{"formula": "CdCl2-type Cl₂Mg", "case": "+3.6% shear, axes [11̄00] and [112̄0]", "xc": "HSE06+D3", "calculated band gap E_g [eV]": 7.0, "measured": "unstrained Cl2Mg (R-3m): band gap = 9.2 eV"}
{"formula": "GeSiO4", "sg": "Cmmm", "case": "-0.8% biaxial strain in the (010) plane", "xc": "MACE-MPA-0 (machine-learned potential)", "cell volume per atom [Å^3/atom]": 9}
{"formula": "BrCsLi₂Te", "sg": "I4mm", "xc": "DFT (PBEsol)", "zero-frequency electronic refractive index (directional average)": 1.990, "birefringence (n_e − n_o)": -0.057}
{"formula": "HfNTiZr₂", "sg": "Pmmm", "xc": "HSE12", "N(E) within ~0.4 eV of E_F [states/eV per atom]": 0.617, "excess enthalpy over a mechanical mixture of P4/mmm Hf₂Zr₂N and P4/mmm Ti₂Zr₂N [meV per atom]": -5.910}
{"formula": "CdGaInSe₂Te₂", "sg": "C2", "xc": "r2SCAN meta-GGA", "cell volume per atom [Å^3/atom]": 31}
{"formula": "As₃Be₂PSn₂", "sg": "C2", "case": "(001) in-plane biaxial strain of +3%", "xc": "r2SCAN meta-GGA", "cell volume per atom [Å^3/atom]": 23}
{"formula": "TiCoCuIn", "sg": "F-43m", "xc": "DFT-LDA", "cell volume per atom [Å^3/atom]": 14}
{"formula": "rhombohedral Al₄C₃", "sg": "R3̄m", "xc": "r2SCAN meta-GGA", "ε(0)": 16}
{"formula": "SrY3Zn2", "sg": "P4/mmm", "xc": "DFT (PBEsol)", "formation energy per atom [eV atom⁻¹]": -0.2}
{"formula": "Ga₃Ge₂IrMg₃", "sg": "P6̄2m", "xc": "MACE-MPA-0 (machine-learned potential)", "VRH shear modulus G [GPa]": 23.03, "isotropic Young's modulus in the Voigt–Reuss–Hill (VRH) scheme [GPa]": 62.17, "single-crystal elastic constant C11 [GPa]": 91.92, "single-crystal elastic constant C12 [GPa]": 52.58, "single-crystal elastic constant C13 [GPa]": 59.36, "single-crystal elastic constant C33 [GPa]": 95.00}
{"formula": "CrMn₂Ni", "sg": "Fm3̄m", "case": "+3.6% equibiaxial strain in (001), other strain components zero", "xc": "DFT (PBEsol)", "remark": "doubtful", "net spin moment [μ_B/atom]": 1.1}
{"formula": "W3VSi2C6", "sg": "P3m1", "case": "at 5 GPa", "xc": "PET-MAD-S 1.6 (machine-learned potential)", "remark": "without LO-TO splitting", "highest Γ-point phonon frequency [cm^-1]": 827}
{"formula": "MnO₆Pd₂", "sg": "P3̄1m", "xc": "MGGAC", "conduction-band effective mass [m0]": 0.76}
{"formula": "CdN₂Sn", "sg": "I4̄2d", "xc": "LAK", "remark": "doubtful: the gap is so narrow that the bands may be crossed or inverted", "calculated E_g (direct) [eV]": 0.134}
{"formula": "luzonite-type In₀.₂₅Ga₀.₇₅N", "case": "uniaxial [110] strain of -1%", "xc": "HSE06 hybrid DFT", "calculated E_g (direct) [eV]": 2.139, "measured": "In0.25Ga0.75N (alloy, wurtzite, P63mc): band gap = 2.71 eV (film, spectroscopic ellipsometry)"}
{"formula": "AlC₂Zr", "sg": "P4/mmm", "xc": "SevenNet-0 (machine-learned potential)", "single-crystal elastic constant C44 [GPa]": 104.2, "Hill-averaged Poisson ratio": 0.260, "polycrystalline longitudinal sound velocity [km/s]": 8.243, "isotropic aggregate V_S [km/s]": 4.698, "θ_D from elastic constants [K]": 678.7}
{"formula": "S₂SeZn₃", "sg": "I4̄m2", "case": "(100) in-plane biaxial strain of -0.5%", "xc": "Stillinger-Weber (force field)", "strain energy E_s [meV per atom]": 0.408, "mean in-plane stress (negative in compression) [GPa]": -0.656}
{"formula": "tetragonal HfO₃Sr", "case": "(100) in-plane biaxial strain of +1.5%", "xc": "HSE06 hybrid DFT", "calculated band gap E_g [eV]": 5.5, "measured": "unstrained HfO3Sr (cubic perovskite, Pm-3m): band gap = 6.1 eV"}
{"formula": "Al₄N₃P", "sg": "Pm", "xc": "r2SCANh", "calculated band gap E_g [eV]": 1.6}
{"formula": "Ba₂CuO₃", "sg": "Immm", "case": "(001) in-plane biaxial strain of +1.5%", "xc": "DFT-LDA", "N(E) within ~0.2 eV of E_F [states/eV per atom]": 0.117}
{"formula": "Se₂Ta", "sg": "R3̄m", "case": "uniaxial [112̄0] strain of -0.75%", "xc": "N12", "N(E) within ~0.2 eV of E_F [states/eV per atom]": 0.548, "average Fermi velocity [10⁵ m/s]": 4.918}
{"formula": "AlGaIn₂Sb₄", "sg": "I4̄", "xc": "PET-MAD-S 1.6 (machine-learned potential)", "VRH shear modulus G [GPa]": 23.84, "isotropic Young's modulus in the Voigt–Reuss–Hill (VRH) scheme [GPa]": 60.85, "single-crystal elastic constant C11 [GPa]": 66.81, "single-crystal elastic constant C12 [GPa]": 34.61, "single-crystal elastic constant C13 [GPa]": 34.77, "single-crystal elastic constant C33 [GPa]": 65.90}
{"formula": "Pd", "sg": "R3̄m", "xc": "optPBE-vdW", "remark": "doubtful", "average Fermi velocity [10⁵ m/s]": 2.153}
{"formula": "CaMg₂Pd₄Y", "sg": "P6̄m2", "xc": "HSE06 hybrid DFT", "calculated band gap E_g [eV]": 0.0}